First-principles data

* LaCrTeO6 (P-31c): r²SCAN site magnetic moment (max.) 2.40 Bohr magnetons, spontaneous magnetization 0.00 T, E(lowest non-FM order) − E(FM) -7 meV per magnetic atom
* Hf3ZnO (Cmcm): r²SCAN bulk modulus B_0 161 GPa
* ZrS3 (P21/m): HSE06, on the structure from r2SCAN+rVV10 HSE06 electronic dielectric constant 6.53
* Mn4Nb2O9 (P-3c1): r²SCAN magnetization M 0.00 μB per atom
* Mg2SeS (P-4m2): Boltzmann equation in r2SCAN+rVV10 fraction of the phonon thermal conductivity carried by interband tunneling at 300 K (r2SCAN BTE) 0.39 %, highest-to-lowest directional ratio of lattice thermal conductivity κ_l at 300 K obtained by solving the BTE with r2SCAN force constants 1.28, 300 K lattice thermal conductivity (LTC) in the lowest-κ direction from r2SCAN Boltzmann transport calculations 16.52 W m⁻¹ K⁻¹, mean phonon Γ/ω at 300 K (r2SCAN BTE) 0.73 %, Tr(κ_L)/3 at 300 K from DFT (r2SCAN) and the Boltzmann transport equation 19.60 W m⁻¹ K⁻¹
* LaYO2(O2) (Cm): r2SCAN's bands fitted to HSE06's (with spin-orbit coupling) E_g of the adopted band structure in HSE06 with spin-orbit interaction 5.41 eV
* Ag2HgSnSe2S2 (C2): r2SCAN+rVV10 ΔE_f -0.28 eV/atom
* BaZnF4 (Cmc21): r2SCAN+rVV10 lowest optical phonon frequency 58 cm^-1, highest zone-centre vibrational frequency including the LO shift 510 cm^-1, total bandwidth of hyperbolic dispersion 361 cm^-1, lowest IR-active phonon frequency 58 cm^-1
* tetragonal CoSe (P4/nmm): r2SCAN+rVV10 magnetization M 0.00 μB per atom
* cubic Gd2O3: HSE06 calculated smallest direct band-gap energy E_g,dir 5.18 eV, calculated band-gap energy (incl. SOC) 5.12 eV [observed: band gap 5.5 eV; Gd2O3 (C2/m): optical gap 5.1 eV (roughly, at an unstated temperature, by electron energy-loss spectroscopy, on a thinned polycrystal)]
* BaGeTeO6 (P312): r2SCAN+rVV10 calculated bandgap energy 3.96 eV
* CaGe4O9 (C2): r2SCANh magnetization M 0.00 μB per atom